{"formula": "W", "sg": "Im-3m", "xc": "rev-vdW-DF2", "elastic constant C44 [GPa]": 147.6, "Hill-averaged Poisson ratio": 0.287, "polycrystalline P-wave velocity [km/s]": 5.198, "isotropic aggregate VS [km/s]": 2.840, "Debye temperature ΘD from the average sound velocity [K]": 374.8, "experimental value": "C44 = 160.7 GPa (single crystal, 300 K, adiabatic), Poisson's ratio = 0.28 (wire), longitudinal speed of sound = 5220 m/s (298 K, annealed), transverse speed of sound = 2.89 km/s (ultrasonic), Debye temperature = 310 K (bcc, 298 K)"}
{"formula": "L12 Ir3Ta", "xc": "DFT (r2SCAN)", "elastic constant C44 [GPa]": 271.2, "Hill-averaged Poisson ratio": 0.237, "polycrystalline P-wave velocity [km/s]": 5.549, "isotropic aggregate VS [km/s]": 3.257, "Debye temperature ΘD from the average sound velocity [K]": 436.9}
{"formula": "HfSTe", "sg": "P63mc", "xc": "PBE+D3(BJ)", "elastic constant C44 [GPa]": 8.83, "Hill-averaged Poisson ratio": 0.310}
{"formula": "Ga2AlP2Sb", "sg": "P3m1", "case": "on the lattice of Ga2AlAs2Sb", "xc": "DFT-PBEsol", "elastic constant C44 [GPa]": 33.83, "Hill-averaged Poisson ratio": 0.202, "polycrystalline P-wave velocity [km/s]": 4.974, "isotropic aggregate VS [km/s]": 3.039, "Debye temperature ΘD from the average sound velocity [K]": 342.9}
{"formula": "tetragonal ordered W0.5Mo0.5O3", "sg": "P4/mmm, No. 123", "xc": "MACE-MPA-0 (machine-learned potential)", "elastic constant C44 [GPa]": 63.18, "Hill-averaged Poisson ratio": 0.266, "polycrystalline P-wave velocity [km/s]": 8.007, "isotropic aggregate VS [km/s]": 4.522, "Debye temperature ΘD from the average sound velocity [K]": 616.4}
{"formula": "gamma′-Fe4C", "xc": "DFT-PBE", "elastic constant C44 [GPa]": 26.64, "largest atomic spin magnetic moment [Bohr magnetons]": 3.036}
{"formula": "LiZn", "sg": "Fd-3m", "xc": "DFT (LDA)", "elastic constant C44 [GPa]": 58.05, "Hill-averaged Poisson ratio": 0.249, "polycrystalline P-wave velocity [km/s]": 4.700, "isotropic aggregate VS [km/s]": 2.719, "Debye temperature ΘD from the average sound velocity [K]": 380.6}
{"formula": "trigonal In4Pd3Au", "sg": "P3m1, No. 156", "xc": "MACE-MPA-0 (machine-learned potential)", "elastic constant C44 [GPa]": 11.95}
{"formula": "rhombohedral Co8MoNb2Ta", "sg": "R3m, No. 160", "xc": "MACE-MPA-0 (machine-learned potential)", "elastic constant C44 [GPa]": 74.63}
{"formula": "rhombohedral ordered Hg0.5Zn0.5S", "sg": "R3m, No. 160", "xc": "MACE-MPA-0 (machine-learned potential)", "elastic constant C44 [GPa]": 19.06, "Hill-averaged Poisson ratio": 0.332, "polycrystalline P-wave velocity [km/s]": 3.839, "isotropic aggregate VS [km/s]": 1.924, "Debye temperature ΘD from the average sound velocity [K]": 224.3}
{"formula": "NbV", "sg": "Pm-3m", "xc": "DFT-PBEsol", "elastic constant C44 [GPa]": 9.61, "Hill-averaged Poisson ratio": 0.442, "polycrystalline P-wave velocity [km/s]": 5.249, "isotropic aggregate VS [km/s]": 1.691, "Debye temperature ΘD from the average sound velocity [K]": 230.8, "experimental value": "Nb0.5V0.5 (alloy, Im-3m): Debye temperature = 305 K (calorimetric); NbV (alloy, Im-3m): Poisson's ratio = 0.381 (Hill average of constants from in-situ neutron diffraction)"}
{"formula": "trigonal SnSi5", "sg": "P3m1, No. 156", "xc": "MACE-MPA-0 (machine-learned potential)", "elastic constant C44 [GPa]": 30.84}
{"formula": "rhombohedral ordered Ge0.3Si0.7", "sg": "R3m, No. 160", "xc": "MACE-MPA-0 (machine-learned potential)", "elastic constant C44 [GPa]": 40.65, "Hill-averaged Poisson ratio": 0.261, "hardness (Vickers, empirical estimate) [GPa]": 7.077, "polycrystalline P-wave velocity [km/s]": 6.690, "isotropic aggregate VS [km/s]": 3.803, "Debye temperature ΘD from the average sound velocity [K]": 454.5}
{"formula": "trigonal Sn5Si", "sg": "P-3m1, No. 164", "xc": "PET-MAD-S 1.6 (machine-learned potential)", "elastic constant C44 [GPa]": 19.51, "Hill-averaged Poisson ratio": 0.287, "hardness (Vickers, empirical estimate) [GPa]": 3.292, "polycrystalline P-wave velocity [km/s]": 3.724, "isotropic aggregate VS [km/s]": 2.037, "Debye temperature ΘD from the average sound velocity [K]": 211.4}
{"formula": "tetragonal Ge3C", "sg": "P-4m2, No. 115", "xc": "vdW-DF", "elastic constant C44 [GPa]": 68.25, "Hill-averaged Poisson ratio": 0.203, "hardness (Vickers, empirical estimate) [GPa]": 8.127, "polycrystalline P-wave velocity [km/s]": 5.360, "isotropic aggregate VS [km/s]": 3.273, "Debye temperature ΘD from the average sound velocity [K]": 403.3}
{"formula": "tetragonal Yb2SO", "sg": "P4/mmm, No. 123", "xc": "MACE-MPA-0+D3(BJ) (machine-learned potential)", "elastic constant C44 [GPa]": 23.12, "Hill-averaged Poisson ratio": 0.310, "polycrystalline P-wave velocity [km/s]": 4.256, "isotropic aggregate VS [km/s]": 2.233, "Debye temperature ΘD from the average sound velocity [K]": 286.8}
{"formula": "cubic AlLa3", "sg": "Pm-3m, No. 221", "xc": "DFT-PBEsol", "elastic constant C44 [GPa]": 29.12, "Hill-averaged Poisson ratio": 0.277, "polycrystalline P-wave velocity [km/s]": 3.420, "isotropic aggregate VS [km/s]": 1.901, "Debye temperature ΘD from the average sound velocity [K]": 204.8, "experimental value": "Debye temperature = 160 K (single crystal, calorimetric, T^3 term of the low-temperature heat capacity in 5 T)"}
{"formula": "tetragonal ordered Ta0.5Nb0.5N", "sg": "P4/mmm, No. 123", "xc": "SevenNet-l3i5 (machine-learned potential)", "elastic constant C44 [GPa]": 1.52, "Hill-averaged Poisson ratio": 0.453, "polycrystalline P-wave velocity [km/s]": 5.618, "isotropic aggregate VS [km/s]": 1.653, "Debye temperature ΘD from the average sound velocity [K]": 253.0}
{"formula": "cubic MgSrGe", "sg": "F-43m, No. 216", "case": "on the lattice of CaMgGe", "xc": "DFT (LDA)", "elastic constant C44 [GPa]": 20.50, "Hill-averaged Poisson ratio": 0.316, "polycrystalline P-wave velocity [km/s]": 4.940, "isotropic aggregate VS [km/s]": 2.563, "Debye temperature ΘD from the average sound velocity [K]": 295.6}
{"formula": "trigonal Mo2NbCrC2", "sg": "P3m1, No. 156", "xc": "PET-OMat-S (machine-learned potential)", "elastic constant C44 [GPa]": 86.27, "Hill-averaged Poisson ratio": 0.293, "polycrystalline P-wave velocity [km/s]": 6.904, "isotropic aggregate VS [km/s]": 3.735, "Debye temperature ΘD from the average sound velocity [K]": 536.9}
{"formula": "tetragonal GaCuRu", "sg": "I4mm, No. 107", "xc": "PET-OMAD-S (machine-learned potential)", "elastic constant C44 [GPa]": 84.71, "Hill-averaged Poisson ratio": 0.383}
{"formula": "cubic CaRuO3", "sg": "Pm-3m", "xc": "DFT-PBE", "elastic constant C44 [GPa]": 48.32, "largest atomic spin magnetic moment [Bohr magnetons]": 1.076, "Hill-averaged Poisson ratio": 0.322, "polycrystalline P-wave velocity [km/s]": 6.977, "isotropic aggregate VS [km/s]": 3.576, "Debye temperature ΘD from the average sound velocity [K]": 520.2, "experimental value": "CaRuO3 (Pnma): Debye temperature = 370 K (calorimetric, from low-temperature T^3 term, 3 to 10 K)"}
{"formula": "tetragonal Mn2NCl", "sg": "P-4m2, No. 115", "xc": "MACE-MPA-0 (machine-learned potential)", "elastic constant C44 [GPa]": 8.56, "Hill-averaged Poisson ratio": 0.364, "polycrystalline P-wave velocity [km/s]": 4.697, "isotropic aggregate VS [km/s]": 2.173, "Debye temperature ΘD from the average sound velocity [K]": 295.4}
{"formula": "trigonal NbRuTiN3", "sg": "P3m1, No. 156", "xc": "PET-OMat-S (machine-learned potential)", "elastic constant C44 [GPa]": 72.98, "Hill-averaged Poisson ratio": 0.347, "polycrystalline P-wave velocity [km/s]": 6.866, "isotropic aggregate VS [km/s]": 3.326, "Debye temperature ΘD from the average sound velocity [K]": 512.4}
{"formula": "rhombohedral ZrSiGeC", "sg": "R3m, No. 160", "xc": "PET-OMAD-S (machine-learned potential)", "elastic constant C44 [GPa]": 10.22, "Hill-averaged Poisson ratio": 0.413, "polycrystalline P-wave velocity [km/s]": 5.448, "isotropic aggregate VS [km/s]": 2.099, "Debye temperature ΘD from the average sound velocity [K]": 268.7}
{"formula": "TiTaNi3Al3", "sg": "R3m", "xc": "PET-OMat-S (machine-learned potential)", "elastic constant C44 [GPa]": 46.20}
{"formula": "cubic SnPtCdLi", "sg": "F-43m, No. 216", "xc": "DFT (LDA)", "elastic constant C44 [GPa]": 63.11, "Hill-averaged Poisson ratio": 0.359}
{"formula": "tetragonal Al2NiRu", "sg": "P4/mmm, No. 123", "xc": "PET-OMat-S (machine-learned potential)", "elastic constant C44 [GPa]": 104.9}
{"formula": "hexagonal ordered Hf0.5Ti0.5O", "sg": "P-6, No. 174", "xc": "SevenNet-l3i5 (machine-learned potential)", "elastic constant C44 [GPa]": 120.9, "Hill-averaged Poisson ratio": 0.302, "polycrystalline P-wave velocity [km/s]": 6.063, "isotropic aggregate VS [km/s]": 3.228, "Debye temperature ΘD from the average sound velocity [K]": 479.2}
{"formula": "C11b Al2Fe", "xc": "MACE-MPA-0 (machine-learned potential)", "elastic constant C44 [GPa]": 149.1, "Hill-averaged Poisson ratio": 0.219, "polycrystalline P-wave velocity [km/s]": 7.434, "isotropic aggregate VS [km/s]": 4.459, "Debye temperature ΘD from the average sound velocity [K]": 634.0}
{"formula": "trigonal Hg6S5Se", "sg": "P3m1, No. 156", "xc": "PET-MAD-S 1.6 (machine-learned potential)", "elastic constant C44 [GPa]": 10.77, "Hill-averaged Poisson ratio": 0.385, "polycrystalline P-wave velocity [km/s]": 3.061, "isotropic aggregate VS [km/s]": 1.324, "Debye temperature ΘD from the average sound velocity [K]": 148.9}
{"formula": "trigonal AlGa2In3N6", "sg": "P3m1, No. 156", "xc": "PET-OMat-S (machine-learned potential)", "elastic constant C44 [GPa]": 60.79}